Computed values

With PBE, we obtain for cubic indium monoarsenide (F-43m) (+2% uniaxial strain along [111], other dimensions held) (remark: without LO-TO splitting) a highest phonon wavenumber at q = 0 (without LO–TO splitting) of 197 cm-1. When unstrained InAs (F-43m) is measured, the highest zone-centre phonon is 214.8 cm⁻¹.
Calculations on YRe2SiC (Cmcm) (+2% biaxial strain in the (001) plane) with SevenNet-0 (machine-learned potential) yield an average volume per atom of 16.0 A^3/atom.